Simulation summary

Ag₃TeO₄F (space group P4̄3m) / HISS / lowest zone-centre optic mode frequency (negative when imaginary) 49.76 cm-1
Ca2SnGeSe4 (space group P2/m), -2.25% biaxial strain in the (001) plane / MACE-MPA-0 (machine-learned potential) / volume per atom 26 Å^3/atom
ordered YSc₀.₅In₀.₅N₂ (space group P4mm) / LDA (remark: doubtful: it includes the strain energy of another functional's geometry) / E_f -1.6 eV atom⁻¹
Nb₂C (space group P3̄m1) / optB88-vdW / DOS near E_F (about ±0.2 eV) 0.463 states/eV per atom / ⟨v_F⟩ 2.915 10⁵ m/s
Bi₂CoO₆ (space group P3̄1m), +2.4% [0001] uniaxial strain / PBEsol (remark: doubtful: the cells may be in different spin or electronic states, so their differences needn't come from the stated change; without LO-TO splitting) / maximum zone-center phonon frequency (no LO-TO splitting) 475 cm-1
GaSb₃N₃As (space group P3m1) / HSE06 (remark: doubtful: this method may have relaxed the cell to another structure than the given one) / m_e* 0.15 mₑ
ordered Al₀.₇₅In₀.₂₅As (space group P4̄3m), pressure: 3 GPa / BLYP / volume per atom 25 Å^3/atom
CrB-type ScSi (space group Cmcm) / r²SCAN (remark: without LO-TO splitting) / maximum zone-center phonon frequency (no LO-TO splitting) 394 cm-1
CaSbO₂Cl (space group P2₁/m) / SOGGA11-X / calculated band gap E_g 6.1 eV
ordered ScSe₀.₅S₀.₅ (space group R3m) / HSE06 / calculated band gap E_g 0.0 eV
GaIr (space group P6₃/mmc) / WC (remark: without LO-TO splitting) / maximum zone-center phonon frequency (no LO-TO splitting) 334 cm-1
GaSrSi (space group I4₁md) / PBEsol / bulk resistivity at room temperature 70 μΩ·cm
ordered SrMo₂Si₁.₅Ge₀.₅C (space group I4mm) / r²SCAN / calculated density 6.127 g/cc / mean NN distance 2.367 Å / a-axis lattice constant 5.961 Å / c-axis length 11.29 Å / mean bond length at the Si site for 5-fold coordination 2.588 Å / mean bond length at the Ge site for 5-fold coordination 2.644 Å
BaCaSbBr (space group R-3m) / r²SCAN / volume per atom 39 Å^3/atom
ordered Mg₀.₅Hg₀.₂₅Zn₀.₂₅S (space group I4̄2m) / vdW-DF2 / volume per atom 24 Å^3/atom
ordered Hg₀.₅Zn₀.₅S (space group I4̄2d), pressure: 4.5 GPa / HISS (remark: without LO-TO splitting) / maximum zone-center phonon frequency (no LO-TO splitting) 356 cm-1
1T-PdSe₂ (space group P3̄m1) / MACE-MPA-0 (machine-learned potential) / lowest zone-centre optic mode frequency (negative when imaginary) 100.3 cm-1
PtSrAs₂O₈ (space group C2/m) / r²SCAN / E_f -1.6 eV atom⁻¹
Al₄NbY (space group F4̄3m) / r2SCAN-L / volume per atom 18 Å^3/atom
Cu5Al (space group P-62m) / r²SCAN / 300 K lattice-scattering resistivity in the basal plane 3.894 μΩ·cm / phonon resistivity ρ_ph parallel to c at T = 300 K 3.036 μΩ·cm / electron-phonon interaction constant lambda 0.204 / mean free path l_e of conduction electrons at 300 K 24.44 nm
SiGe₂ (space group Imm2) / r²SCAN / calculated minimum vertical band gap 1.316 eV
Al₄Cu₂Ag (space group Cmmm) / PET-OMat-S (machine-learned potential) / E_f -0.1 eV atom⁻¹
Mo2PtCu (space group Pmm2) / r²SCAN / DOS near E_F (about ±0.2 eV) 0.547 states/eV per atom / ⟨v_F⟩ 4.093 10⁵ m/s
ordered Ge₀.₃₇₅Si₀.₆₂₅ (space group R3m), +0.8% [0001] uniaxial strain / optPBE-vdW / total energy per atom referenced to zero strain 0.642 meV atom⁻¹ / longitudinal stress in uniaxial tension (+) or compression (−) 1.255 GPa
Zn2SiGeSe6 (space group R3) / optPBE-vdW / lowest zone-centre optic mode frequency (negative when imaginary) 59.00 cm-1
Ga₃Fe₂Mn (space group Cmmm) / PBEsol / volume per atom 14 Å^3/atom
Al₂Zn₂Sr (space group I4/mmm), at the lattice parameters of LaZn₂Al₂ / r²SCAN / bulk resistivity at room temperature 9 μΩ·cm
ordered Mg₀.₅Cd₀.₅PbN₂ (space group I4̄) / PBEsol (remark: without LO-TO splitting) / maximum zone-center phonon frequency (no LO-TO splitting) 533 cm-1
Au₂Mo₃V₃ (space group R32) / r2SCAN-L / total magnetic moment per atom 0.3 μB per atom
wolframite-type VInO₄ / r2SCAN+rVV10 / volume per atom 11 Å^3/atom; vs expt.: VInO4 (Cmcm): volume = 13.53 Å³/atom (diffraction)
HgCd4Se2Te3 (space group R3m) / r²SCAN / calculated density 6.052 g/cc / mean NN distance 2.746 Å / a-axis lattice constant 4.524 Å / c-axis length 55.30 Å / average distance from the Cd site to its 4 nearest neighbors 2.770 Å
PbGeSi₃ (space group R3m) / PET-OMat-S (machine-learned potential) (remark: without LO-TO splitting) / maximum zone-center phonon frequency (no LO-TO splitting) 450 cm-1